Simulation summary

## Br6 Ca1 Th1 (Pmma)
HSE06 results
computed min. direct gap: 3.29 eV

## Cs2CaSc2S5 (R3m)
HSE06 results
computed min. direct gap: 2.08 eV

## Al1 Cu1 P2 Se6 (R3)
HSE06 results
computed min. direct gap: 2.35 eV

## Au1 Li3 S2 (Ibam)
r2SCAN results
computed min. direct gap: 2.39 eV

## HfSeS (R-3m)
HSE06 results
computed min. direct gap: 2.46 eV

## Ag1 Cl2 Co1 (P-3m1)
HSE06 results
computed min. direct gap: 1.39 eV

## delafossite CuGaO₂ (R-3m)
HSE06 results
computed min. direct gap: 3.80 eV
D_calc: 6.25 g/cm3
E_compound − E_competing phases: -20 meV/atom
measured: density 6.034 g/cm³ (X-ray); CuGaO2 (Pna21): band gap 1.47 eV (powder, diffuse reflectance absorption edge)

## Ag3 P1 S4 (P6₃mc)
r2SCAN+D4 results
computed min. direct gap: 1.49 eV
measured: Ag3 P1 S4 (Pmn21): band gap 2.43 eV (powder, diffuse reflectance)

## K2CoBr4 (P21/m)
r2SCAN+U results
computed min. direct gap: 3.41 eV

## Cd3 K1 Li1 S4 (P3m1)
HSEsol results
computed min. direct gap: 2.43 eV
D_calc: 4.02 g/cm3
E_compound − E_competing phases: 6 meV/atom

## orthorhombic LiGaSe₂
HSE06 results
computed min. direct gap: 3.26 eV
measured: band gap 3.3 eV (powder, diffuse reflectance)

## ordered Cs₀.₇₅Rb₀.₂₅Si (Cc)
HSE06 results
computed min. direct gap: 2.08 eV

## RbYS2 (P4/nmm)
HSE06 results
computed min. direct gap: 1.23 eV

## Bi1 Se2 Tl1 (R-3m)
PBE results
computed min. direct gap: 0.25 eV

## Mg4CdS5 (I-4)
HSEsol results
computed min. direct gap: 3.90 eV
D_calc: 2.70 g/cm3
E_compound − E_competing phases: 50 meV/atom

## I6 Sr1 Yb2 (P-62m)
HSE06 results
computed min. direct gap: 3.31 eV